Simulation summary

When Pb$_3$In$_5$ [C222, no. 21] is calculated with LDA, the average DOS within approximately ±0.2 eV of the Fermi level is 0.502 states/eV per atom.
When HfZrSnGeO$_8$ [Pm, no. 6] (uniaxial strain ∥ [001]: -0.5%) is calculated with GGA-PBEsol, the atomic volume is 11.7 Å³ per atom.
We ran PET-OMat-S (machine-learned potential) on CoPdNi$_2$ [C2/m, no. 12] (uniaxial strain ∥ [100]: +1%) and found that its strain-induced change in total energy is 0.924 meV/atom and its stress along the uniaxial loading direction (positive for tension) is 2.445 GPa.
We ran PET-OMat-S (machine-learned potential) on Cr$_3$Ge [Pm$\bar{3}$m, no. 221] and found that its atomic volume is 12.4 Å³ per atom.
We ran r²SCAN on GeSi2N4 [Pm] (+1% biaxial strain in the (100) plane) and found that its theoretical bandgap is 3.97 eV.
When GaAlAsSb [R3m, no. 160] ((0001) biaxial strain, ε = -2%) is calculated with PBE+D3(BJ) (remark: without LO-TO splitting), the highest optical phonon frequency at Γ is 366 cm⁻¹.
We ran LDA on Sr2PbTiO6 [Amm2] and found that its atomic volume is 13.6 Å³ per atom.
When Li$_2$TaNbO$_6$ [R$\bar{3}$, no. 148] is calculated with GGA-PBE (remark: doubtful: it includes the strain energy of another functional's geometry), the formation energy is -2.61 eV/atom.
We ran PBE+D3(BJ) on TiZr2TaSe8 [C2/m] and found that its atomic volume is 22.5 Å³ per atom.
We ran r²SCAN on ordered AlAs$_{0.5}$Sb$_{0.5}$ [P3m1, no. 156] (remark: without LO-TO splitting) and found that its highest optical phonon frequency at Γ is 367 cm⁻¹.
We ran rev-vdW-DF2 on PbZrCO [P3m1, no. 156] (remark: doubtful: the gap is so narrow that the bands may be inverted) and found that its harmonic average of the effective mass of holes over crystal directions is 2.035 m0.
When InLiO [P4/mmm] (+1.5% biaxial strain in the (001) plane) is calculated with r²SCAN, the lowest zone-center optical phonon frequency (negative if imaginary) is 76.15 cm⁻¹.
We ran LDA on PtSb [Fm$\bar{3}$m, no. 225] and found that its theoretical bandgap is 0.00 eV. As measured, PtSb (B8_1, P63/mmc) has a band gap of 0 eV (a metal, no gap).
When Si$_5$C$_3$Ge$_2$ [Imm2, no. 44] is calculated with LDA, the average DOS within approximately ±0.2 eV of the Fermi level is 0.189 states/eV per atom.
When ordered Sn$_{0.3}$Si$_{0.2}$Ge$_{0.5}$ [R3m, no. 160] is calculated with GGA-PBE, the theoretical bandgap is 0.00 eV.
We ran GGA-PBEsol on stannite-type copper manganese tin sulfide ((001) plane strained biaxially by +2.25%, remaining dimensions unchanged) and found that its mean NN distance is 2.347 Å, its shortest S–X distance (X in the first shell) is 2.317 Å and its longest center-to-vertex distance in the S coordination polyhedron is 2.478 Å.
We ran HSE06@PBE on ordered Sn$_{0.5}$Si$_{0.5}$O$_2$ [I4$_1$md, no. 109] ((001) biaxial strain, ε = +1.2%) and found that its theoretical direct band gap is 4.289 eV.
When SbB$_5$N$_6$ [P$\bar{6}$m2, no. 187] is calculated with PBE+D3(BJ), the atomic volume is 11.0 Å³ per atom.
We ran PBEsol+U on CdZnSSe [R3m, no. 160] ((0001) biaxial strain, ε = +1%) and found that its atomic volume is 23.4 Å³ per atom.
We ran HSEsol on FePS3 [C2/m] (+0.75% biaxial strain in the (001) plane) and found that its net magnetic moment μ is 0.80 μB per atom.
When InAl$_4$PN$_6$ [P3m1, no. 156] is calculated with GGA-PBEsol, the average DOS within approximately ±0.4 eV of the Fermi level is 0.081 states/eV per atom.
We ran GGA-PBE on SrCaAl4Si4 [P2/m] (remark: doubtful) and found that its average DOS within approximately ±0.2 eV of the Fermi level is 0.106 states/eV per atom.
When NbNO [I41md] is calculated with GW (G₀W₀@PBE), the theoretical direct band gap is 2.183 eV. Experiment gives NbNO (P21/c) an optical gap of 2.1 eV (at an unstated temperature, on a film).
When TaSi$_3$C$_2$Ge$_2$ [P3m1, no. 156] (6 GPa) is calculated with GFN1-xTB (tight binding), the average DOS within approximately ±0.2 eV of the Fermi level is 0.511 states/eV per atom.